Calculated properties

Within DFT-LDA, In2PAs (R3m, no. 160) is found to have an atomic volume of 26.0 Å^3/atom.

BAlNSb (Pmm2, no. 25) was studied in DFT (PBEsol), where its atomic volume equals 14.5 Å^3/atom.

Within DFT-LDA, W3Ge2Si4 (Cm, no. 8) (+0.75% biaxial strain in the (100) plane) is found to have an atomic volume of 13.8 Å^3/atom.

In experiments on unstrained RbAu (Pm-3m), the volume is 34.64 Å³/atom (diffraction). Within revPBE, RbAu (Pm-3m, no. 221) (-1.5% biaxial strain in the (001) plane) is found to have an atomic volume of 35.8 Å^3/atom.

Within PET-MAD-S 1.6 (machine-learned potential), Ti12In2TlSn (P-6m2, no. 187) (+0.75% uniaxial strain along [0001]) is found to have an atomic volume of 18.1 Å^3/atom.

Within DFT (PBEsol), Sc5AlN6 (C2/m, no. 12) (+1.5% uniaxial strain along [100]) is found to have an atomic volume of 10.8 Å^3/atom.

Within rev-vdW-DF2, CrNbTe4 (P2/m, no. 10) is found to have an atomic volume of 26.1 Å^3/atom.

SiGe (R-3m, no. 166) (+1% biaxial strain in the (0001) plane) was studied in Tersoff (force field), where its atomic volume equals 21.6 Å^3/atom.

As measured, unstrained Li2O (Fm-3m) has a volume of 8.18 Å³/atom (diffraction). Li2O (Fm-3m) (+1.2% biaxial strain in the (110) plane) was studied in rigid-ion Morse (force field), where its atomic volume equals 8.4 Å^3/atom.

Within SevenNet-l3i5 (machine-learned potential), NbW (R-3m, no. 166) is found to have an atomic volume of 17.4 Å^3/atom.

ZnLa4HgSe8 (I-4, no. 82) was studied in DFT (PBE), where its atomic volume equals 32.4 Å^3/atom.

Measurements on Co (Fm-3m) find a volume of 11.17 Å³/atom (diffraction). fcc Co was studied in MEAM (force field), where its atomic volume equals 11.1 Å^3/atom.

CaZnO2 (P-4m2, no. 115) was studied in DFT (PBE), where its atomic volume equals 14.9 Å^3/atom.

LuDyFe4 (F-43m, no. 216) (+1.2% biaxial strain in the (001) plane) was studied in DFT (PBEsol), where its atomic volume equals 14.6 Å^3/atom.

Within PBE+D3(BJ), TiPt3SSe7 (Pm, no. 6) (at 3 GPa) is found to have an atomic volume of 19.1 Å^3/atom.

Within MACE-MPA-0 (machine-learned potential), Sr2HfNbO6 (P4/mmm) is found to have an atomic volume of 13.9 Å^3/atom.